DFT results

Q: What does Boltzmann equation in r2SCAN give for GdBN2 in R-3c, rhombohedral?
A: The off-diagonal fraction κOD/κL at room temperature (BTE, r2SCAN) is 8.57 % and the mean relative spectral width of the phonon modes at room temperature from Boltzmann transport theory at the r²SCAN level is 1.66 %.

Q: What does Boltzmann equation in r2SCAN+rVV10 give for Sn5Se7 in C2/m, monoclinic?
A: The off-diagonal fraction κOD/κL at room temperature (BTE, r2SCAN) is 16.58 % and the mean relative spectral width of the phonon modes at room temperature from Boltzmann transport theory at the r²SCAN level is 3.68 %.

Task: estimate the Boltzmann equation in r2SCAN+rVV10 result for SnIn2ZnP4 in I-42m, tetragonal.
Answer: off-diagonal fraction κOD/κL at room temperature (BTE, r2SCAN) 0.18 %, κL,max/κL,min at room temperature (r2SCAN, BTE) 1.00, smallest principal value of the lattice thermal conductivity tensor at room temperature from the Boltzmann transport equation with r²SCAN 39.71 W/(m K), mean relative spectral width of the phonon modes at room temperature from Boltzmann transport theory at the r²SCAN level 0.33 % and average κ_lat (r2SCAN+vdW, 300 K) 39.72 W/(m K)

Q: What does Boltzmann equation in r2SCAN give for RuSi2 in Cmce, orthorhombic?
A: The off-diagonal fraction κOD/κL at room temperature (BTE, r2SCAN) is 2.38 %, the κL,max/κL,min at room temperature (r2SCAN, BTE) is 1.14, the smallest principal value of the lattice thermal conductivity tensor at room temperature from the Boltzmann transport equation with r²SCAN is 18.79 W/(m K), the mean relative spectral width of the phonon modes at room temperature from Boltzmann transport theory at the r²SCAN level is 0.38 % and the κl,avg at room temperature (r²SCAN) is 19.9 W/(m K).

Task: estimate the Boltzmann equation in r2SCAN+rVV10 result for CdSc2Se4 in Fd-3m.
Answer: off-diagonal fraction κOD/κL at room temperature (BTE, r2SCAN) 5.33 %, κL,max/κL,min at room temperature (r2SCAN, BTE) 1.00, smallest principal value of the lattice thermal conductivity tensor at room temperature from the Boltzmann transport equation with r²SCAN 4.94 W/(m K), mean relative spectral width of the phonon modes at room temperature from Boltzmann transport theory at the r²SCAN level 1.59 % and average lattice thermal conductivity at room temperature from the Boltzmann transport equation with r2SCAN 4.94 W/(m K)

In experiments on VYO4 (I41/amd), the thermal conductivity is 9.5 W/(m K) (single crystal, along c, undoped, approximate literature average).
Q: What does Boltzmann equation in r2SCAN give for scheelite-type VYO4?
A: The off-diagonal fraction κOD/κL at room temperature (BTE, r2SCAN) is 5.34 %, the κL,max/κL,min at room temperature (r2SCAN, BTE) is 1.24, the smallest principal value of the lattice thermal conductivity tensor at room temperature from the Boltzmann transport equation with r²SCAN is 6.44 W/(m K), the mean relative spectral width of the phonon modes at room temperature from Boltzmann transport theory at the r²SCAN level is 1.56 %, the average lattice thermal conductivity at room temperature from the Boltzmann transport equation with r2SCAN is 7.48 W/(m K) and the isotropically averaged lattice contribution to the thermal conductivity for a crystallite size of 20 nm at room temperature (DFT, r2SCAN) is 3.75 W/(m K).

Task: estimate the Boltzmann equation in r2SCAN result for Mg2Zn3SeS4 in I-4m2.
Answer: off-diagonal fraction κOD/κL at room temperature (BTE, r2SCAN) 1.45 %, κL,max/κL,min at room temperature (r2SCAN, BTE) 1.80, smallest principal value of the lattice thermal conductivity tensor at room temperature from the Boltzmann transport equation with r²SCAN 8.76 W/(m K), mean relative spectral width of the phonon modes at room temperature from Boltzmann transport theory at the r²SCAN level 1.32 %, average lattice thermal conductivity at room temperature from the Boltzmann transport equation with r2SCAN 13.46 W/(m K) and isotropically averaged lattice contribution to the thermal conductivity for a crystallite size of 20 nm at room temperature (DFT, r2SCAN) 3.3 W/(m K)

In the lab, ZnSnP2 (I-42d) shows a thermal conductivity of 4.2 W/(m K) (polycrystal, 300 K, flash thermal diffusivity).
Q: What does Boltzmann equation in r2SCAN give for chalcopyrite ZnSnP2 in I-42d?
A: The off-diagonal fraction κOD/κL at room temperature (BTE, r2SCAN) is 0.45 %, the κL,max/κL,min at room temperature (r2SCAN, BTE) is 1.02, the smallest principal value of the lattice thermal conductivity tensor at room temperature from the Boltzmann transport equation with r²SCAN is 37.85 W/(m K), the mean relative spectral width of the phonon modes at room temperature from Boltzmann transport theory at the r²SCAN level is 0.36 % and the κl,avg at room temperature (r²SCAN) is 38.1 W/(m K).

Task: estimate the Boltzmann equation in r2SCAN result for orthorhombic CaGeO3 perovskite.
Answer: off-diagonal fraction κOD/κL at room temperature (BTE, r2SCAN) 9.28 %, κL,max/κL,min at room temperature (r2SCAN, BTE) 1.11, smallest principal value of the lattice thermal conductivity tensor at room temperature from the Boltzmann transport equation with r²SCAN 8.39 W/(m K), mean relative spectral width of the phonon modes at room temperature from Boltzmann transport theory at the r²SCAN level 2.05 % and κl,avg at room temperature (r²SCAN) 8.84 W/(m K)

Q: What does Boltzmann equation in r2SCAN+rVV10 give for In5P3S3 in Pmm2, orthorhombic?
A: The off-diagonal fraction κOD/κL at room temperature (BTE, r2SCAN) is 1.52 %, the κL,max/κL,min at room temperature (r2SCAN, BTE) is 2.39, the smallest principal value of the lattice thermal conductivity tensor at room temperature from the Boltzmann transport equation with r²SCAN is 3.52 W/(m K), the mean relative spectral width of the phonon modes at room temperature from Boltzmann transport theory at the r²SCAN level is 1.21 %, the average lattice thermal conductivity at room temperature from the Boltzmann transport equation with r2SCAN is 5.61 W/(m K) and the average lattice thermal conductivity at room temperature for a grain size of 20 nm (r2SCAN+rVV10) is 1.878 W/(m K).

Q: What does Boltzmann equation in r2SCAN+rVV10 give for ordered Mg0.5Cd0.5Se in Pmn21, orthorhombic?
A: The off-diagonal fraction κOD/κL at room temperature (BTE, r2SCAN) is 2.00 %, the κL,max/κL,min at room temperature (r2SCAN, BTE) is 1.37, the smallest principal value of the lattice thermal conductivity tensor at room temperature from the Boltzmann transport equation with r²SCAN is 4.16 W/(m K), the mean relative spectral width of the phonon modes at room temperature from Boltzmann transport theory at the r²SCAN level is 1.40 % and the average κ_lat (r2SCAN+vdW, 300 K) is 4.9 W/(m K).

Q: What does Boltzmann equation in r2SCAN give for Cd5Te4S in R3m?
A: The off-diagonal fraction κOD/κL at room temperature (BTE, r2SCAN) is 2.96 %, the κL,max/κL,min at room temperature (r2SCAN, BTE) is 1.04, the smallest principal value of the lattice thermal conductivity tensor at room temperature from the Boltzmann transport equation with r²SCAN is 3.51 W/(m K), the mean relative spectral width of the phonon modes at room temperature from Boltzmann transport theory at the r²SCAN level is 3.14 % and the average lattice thermal conductivity at room temperature from the Boltzmann transport equation with r2SCAN is 3.61 W/(m K).

Q: What does Boltzmann equation in r2SCAN give for FeSi4P4 in P1, triclinic?
A: The off-diagonal fraction κOD/κL at room temperature (BTE, r2SCAN) is 0.20 %, the κL,max/κL,min at room temperature (r2SCAN, BTE) is 1.20, the smallest principal value of the lattice thermal conductivity tensor at room temperature from the Boltzmann transport equation with r²SCAN is 40.56 W/(m K), the mean relative spectral width of the phonon modes at room temperature from Boltzmann transport theory at the r²SCAN level is 0.26 % and the average lattice thermal conductivity at room temperature from the Boltzmann transport equation with r2SCAN is 44.14 W/(m K).

Task: estimate the Boltzmann equation in r2SCAN+rVV10 result for CuNa2As in Cmcm, orthorhombic.
Answer: off-diagonal fraction κOD/κL at room temperature (BTE, r2SCAN) 6.65 %, κL,max/κL,min at room temperature (r2SCAN, BTE) 1.54, smallest principal value of the lattice thermal conductivity tensor at room temperature from the Boltzmann transport equation with r²SCAN 1.98 W/(m K), mean relative spectral width of the phonon modes at room temperature from Boltzmann transport theory at the r²SCAN level 2.45 % and average lattice thermal conductivity at room temperature from the Boltzmann transport equation with r2SCAN 2.37 W/(m K)

Task: estimate the Boltzmann equation in r2SCAN result for ilmenite-type LiAsO3 in R-3, rhombohedral.
Answer: off-diagonal fraction κOD/κL at room temperature (BTE, r2SCAN) 1.95 %, κL,max/κL,min at room temperature (r2SCAN, BTE) 3.91, lowest directional κL at room temperature (r2SCAN) 7.30 W/(m K), mean relative spectral width of the phonon modes at room temperature from Boltzmann transport theory at the r²SCAN level 1.50 % and average lattice thermal conductivity at room temperature from the Boltzmann transport equation with r2SCAN 21.47 W/(m K)

Q: What does Boltzmann equation in r2SCAN give for Y2O2(O2) in C2/m?
A: The off-diagonal fraction κOD/κL at room temperature (BTE, r2SCAN) is 1.12 %, the κL,max/κL,min at room temperature (r2SCAN, BTE) is 1.21, the smallest principal value of the lattice thermal conductivity tensor at room temperature from the Boltzmann transport equation with r²SCAN is 15.47 W/(m K), the mean relative spectral width of the phonon modes at room temperature from Boltzmann transport theory at the r²SCAN level is 1.23 % and the average lattice thermal conductivity at room temperature from the Boltzmann transport equation with r2SCAN is 17.48 W/(m K).

Q: What does Boltzmann equation in r2SCAN give for TaCu2RbTe4 in Ama2, orthorhombic?
A: The off-diagonal fraction κOD/κL at room temperature (BTE, r2SCAN) is 24.71 %, the κL,max/κL,min at room temperature (r2SCAN, BTE) is 2.96, the smallest principal value of the lattice thermal conductivity tensor at room temperature from the Boltzmann transport equation with r²SCAN is 0.16 W/(m K), the mean relative spectral width of the phonon modes at room temperature from Boltzmann transport theory at the r²SCAN level is 6.98 % and the κl,avg at room temperature (r²SCAN) is 0.31 W/(m K).

Task: estimate the Boltzmann equation in r2SCAN result for BaCa2Y6O12 in P-6.
Answer: off-diagonal fraction κOD/κL at room temperature (BTE, r2SCAN) 16.63 %, κL,max/κL,min at room temperature (r2SCAN, BTE) 2.41, smallest principal value of the lattice thermal conductivity tensor at room temperature from the Boltzmann transport equation with r²SCAN 2.29 W/(m K), mean relative spectral width of the phonon modes at room temperature from Boltzmann transport theory at the r²SCAN level 3.22 % and κl,avg at room temperature (r²SCAN) 3.37 W/(m K)

Q: What does Boltzmann equation in r2SCAN give for Mn2TeO6 in P42/mnm, tetragonal?
A: The off-diagonal fraction κOD/κL at room temperature (BTE, r2SCAN) is 4.00 % and the mean relative spectral width of the phonon modes at room temperature from Boltzmann transport theory at the r²SCAN level is 1.30 %.

Q: What does Boltzmann equation in r2SCAN+rVV10 give for Zn4P6S18 in C2/m, monoclinic?
A: The off-diagonal fraction κOD/κL at room temperature (BTE, r2SCAN) is 9.00 %, the κL,max/κL,min at room temperature (r2SCAN, BTE) is 2.56, the smallest principal value of the lattice thermal conductivity tensor at room temperature from the Boltzmann transport equation with r²SCAN is 0.90 W/(m K), the mean relative spectral width of the phonon modes at room temperature from Boltzmann transport theory at the r²SCAN level is 1.80 % and the average lattice thermal conductivity at room temperature from the Boltzmann transport equation with r2SCAN is 1.55 W/(m K).

Task: estimate the Boltzmann equation in r2SCAN result for ordered Ga0.2Al0.8Sb in Imm2, orthorhombic.
Answer: off-diagonal fraction κOD/κL at room temperature (BTE, r2SCAN) 0.43 %, κL,max/κL,min at room temperature (r2SCAN, BTE) 1.30, smallest principal value of the lattice thermal conductivity tensor at room temperature from the Boltzmann transport equation with r²SCAN 32.91 W/(m K), mean relative spectral width of the phonon modes at room temperature from Boltzmann transport theory at the r²SCAN level 0.30 % and κl,avg at room temperature (r²SCAN) 37.8 W/(m K)

Task: estimate the Boltzmann equation in r2SCAN result for wurtz-kesterite SnZnLi2S4.
Answer: off-diagonal fraction κOD/κL at room temperature (BTE, r2SCAN) 1.63 %, κph anisotropy (most conductive over least conductive direction) at room temperature in r2SCAN 1.28, lowest directional κL at room temperature (r2SCAN) 6.89 W/(m K), r2SCAN average phonon linewidth-to-frequency ratio at room temperature 1.2 % and average lattice thermal conductivity at room temperature from the Boltzmann transport equation with r2SCAN 7.80 W/(m K)

Q: What does Boltzmann equation in r2SCAN give for ZnBa2Sb2 in Ibam, orthorhombic?
A: The off-diagonal fraction κOD/κL at room temperature (BTE, r2SCAN) is 6.75 %, the κL,max/κL,min at room temperature (r2SCAN, BTE) is 1.41, the smallest principal value of the lattice thermal conductivity tensor at room temperature from the Boltzmann transport equation with r²SCAN is 1.20 W/(m K), the mean relative spectral width of the phonon modes at room temperature from Boltzmann transport theory at the r²SCAN level is 1.88 % and the κl,avg at room temperature (r²SCAN) is 1.4 W/(m K).

Task: estimate the Boltzmann equation in r2SCAN result for Hf2Ce5O12 in C2/m, monoclinic.
Answer: off-diagonal fraction κOD/κL at room temperature (BTE, r2SCAN) 9.17 % and mean relative spectral width of the phonon modes at room temperature from Boltzmann transport theory at the r²SCAN level 2.32 %

Q: What does Boltzmann equation in r2SCAN give for LiCaAl3N4 in I41/a?
A: The off-diagonal fraction κOD/κL at room temperature (BTE, r2SCAN) is 23.68 %, the κL,max/κL,min at room temperature (r2SCAN, BTE) is 1.41, the smallest principal value of the lattice thermal conductivity tensor at room temperature from the Boltzmann transport equation with r²SCAN is 3.66 W/(m K), the mean relative spectral width of the phonon modes at room temperature from Boltzmann transport theory at the r²SCAN level is 1.76 %, the average lattice thermal conductivity at room temperature from the Boltzmann transport equation with r2SCAN is 4.16 W/(m K) and the isotropically averaged lattice contribution to the thermal conductivity for a crystallite size of 20 nm at room temperature (DFT, r2SCAN) is 2.58 W/(m K).

Task: estimate the Boltzmann equation in r2SCAN result for MgHgSe2 in Pmn21.
Answer: off-diagonal fraction κOD/κL at room temperature (BTE, r2SCAN) 12.00 %, κL,max/κL,min at room temperature (r2SCAN, BTE) 2.35, smallest principal value of the lattice thermal conductivity tensor at room temperature from the Boltzmann transport equation with r²SCAN 0.50 W/(m K), mean relative spectral width of the phonon modes at room temperature from Boltzmann transport theory at the r²SCAN level 5.20 % and κl,avg at room temperature (r²SCAN) 0.80 W/(m K)

Experiment gives Ga2BaGeS6 (R3) a thermal conductivity of 0.91 W/(m K) (in the basal plane, 298 K).
Task: estimate the Boltzmann equation in r2SCAN result for Ga2BaGeS6 in P1, triclinic.
Answer: off-diagonal fraction κOD/κL at room temperature (BTE, r2SCAN) 13.99 %, κL,max/κL,min at room temperature (r2SCAN, BTE) 1.18, smallest principal value of the lattice thermal conductivity tensor at room temperature from the Boltzmann transport equation with r²SCAN 0.88 W/(m K), r2SCAN average phonon linewidth-to-frequency ratio at room temperature 2.5 % and κl,avg at room temperature (r²SCAN) 0.942 W/(m K)

Task: estimate the Boltzmann equation in r2SCAN result for Cu2CdGeTe3Se in Cm.
Answer: off-diagonal fraction κOD/κL at room temperature (BTE, r2SCAN) 2.31 %, κL,max/κL,min at room temperature (r2SCAN, BTE) 1.19, smallest principal value of the lattice thermal conductivity tensor at room temperature from the Boltzmann transport equation with r²SCAN 3.72 W/(m K), mean relative spectral width of the phonon modes at room temperature from Boltzmann transport theory at the r²SCAN level 2.23 % and average lattice thermal conductivity at room temperature from the Boltzmann transport equation with r2SCAN 4.12 W/(m K)

Task: estimate the Boltzmann equation in r2SCAN+rVV10 result for SnZrTe4 in Cmc21, orthorhombic.
Answer: off-diagonal fraction κOD/κL at room temperature (BTE, r2SCAN) 2.00 %, κL,max/κL,min at room temperature (r2SCAN, BTE) 7.21, smallest principal value of the lattice thermal conductivity tensor at room temperature from the Boltzmann transport equation with r²SCAN 0.83 W/(m K), mean relative spectral width of the phonon modes at room temperature from Boltzmann transport theory at the r²SCAN level 1.70 %, average lattice thermal conductivity at room temperature from the Boltzmann transport equation with r2SCAN 2.92 W/(m K) and average lattice thermal conductivity at room temperature for a grain size of 20 nm (r2SCAN+rVV10) 1.01 W/(m K)

Q: What does Boltzmann equation in r2SCAN+rVV10 give for AlS in P63/mmc, hexagonal?
A: The off-diagonal fraction κOD/κL at room temperature (BTE, r2SCAN) is 0.15 %, the κL,max/κL,min at room temperature (r2SCAN, BTE) is 18.85, the smallest principal value of the lattice thermal conductivity tensor at room temperature from the Boltzmann transport equation with r²SCAN is 3.04 W/(m K), the mean relative spectral width of the phonon modes at room temperature from Boltzmann transport theory at the r²SCAN level is 0.58 % and the average lattice thermal conductivity at room temperature from the Boltzmann transport equation with r2SCAN is 39.21 W/(m K).

Task: estimate the Boltzmann equation in r2SCAN result for CrLa2O6 in C2/c, monoclinic.
Answer: off-diagonal fraction κOD/κL at room temperature (BTE, r2SCAN) 18.49 %, κL,max/κL,min at room temperature (r2SCAN, BTE) 1.89, smallest principal value of the lattice thermal conductivity tensor at room temperature from the Boltzmann transport equation with r²SCAN 1.39 W/(m K), mean relative spectral width of the phonon modes at room temperature from Boltzmann transport theory at the r²SCAN level 3.92 %, average lattice thermal conductivity at room temperature from the Boltzmann transport equation with r2SCAN 2.09 W/(m K) and isotropically averaged lattice contribution to the thermal conductivity for a crystallite size of 20 nm at room temperature (DFT, r2SCAN) 1.42 W/(m K)

Q: What does Boltzmann equation in r2SCAN give for TiLa2O5 in Pnma, orthorhombic?
A: The off-diagonal fraction κOD/κL at room temperature (BTE, r2SCAN) is 20.32 %, the κL,max/κL,min at room temperature (r2SCAN, BTE) is 2.28, the lowest directional κL at room temperature (r2SCAN) is 1.91 W/(m K), the mean relative spectral width of the phonon modes at room temperature from Boltzmann transport theory at the r²SCAN level is 4.48 % and the average lattice thermal conductivity at room temperature from the Boltzmann transport equation with r2SCAN is 2.78 W/(m K).